Calculated properties

1. Ba2ScTaO6 (P4/mmm): DFT (PBE) cell length a 4.131 Å, c-axis length 8.394 Å, crystal density 6.916 g cm⁻³, avg. NN distance r<sub>NN</sub> 2.185 Å, smallest first-neighbour distance of scandium 2.065 Å, longest Sc–X distance (X = first-shell neighbor) 2.234 Å
2. AgYS2 (R-3m): PET-MAD-S 1.6 (machine-learned potential) B<sub>0</sub> 83 GPa
3. Hg<sub>8</sub>S<sub>7</sub>Se (P3m1): SevenNet-l3i5 (machine-learned potential) E<sub>f</sub> -0.14 eV/atom
4. Mg2GaVP4 (I-4), +1% biaxial strain in the (100) plane: DFT (PBEsol) volume per atom 21.9 Å^3/atom
5. MgCdCu2O4 (Pm): DFT (PBEsol) (remark: doubtful: the cell may not be fully relaxed) magnetic moment 0.17 μB per atom
6. CoLiPO<sub>4</sub> (I-4): DFT (PBE) magnetic moment 0.43 μB per atom [experiment: CoLiPO4 (olivine, orthorhombic, Pnma): saturation moment per atom 0.5143 μB (along b, pulsed-field magnetization)]
7. VTiHf<sub>2</sub>N<sub>4</sub> (P4mm): CHGNet 0.3.0 (machine-learned potential) volume per atom 10.6 Å^3/atom
8. CdY<sub>2</sub>P<sub>2</sub>Br<sub>2</sub> (R3m), -0.75% (0001) biaxial strain: r2SCAN meta-GGA cell length a 8.184 Å, c-axis length 21.13 Å, crystal density 4.162 g cm⁻³, avg. NN distance r<sub>NN</sub> 2.658 Å, smallest first-neighbour distance of phosphorus 2.402 Å, longest P–X distance (X = first-shell neighbor) 2.688 Å
9. ZrHfPb<sub>2</sub>O<sub>6</sub> (P4/mmm), same cell size and shape as Pb<sub>2</sub>HfTiO<sub>6</sub>: DFT (PBE) calculated minimum direct band gap 2.343 eV
10. CaRu2ZrO6 (R32), at 5 GPa: DFT-LDA calculated band gap E<sub>g</sub> 0.00 eV
11. Co<sub>2</sub>GeSi (P2<sub>1</sub>): DFT (PBEsol) volume per atom 11.3 Å^3/atom
12. CoSb2Te4, sheet, -0.75% biaxial strain in its plane: DFT (PBE) magnetic moment 0.15 μB per atom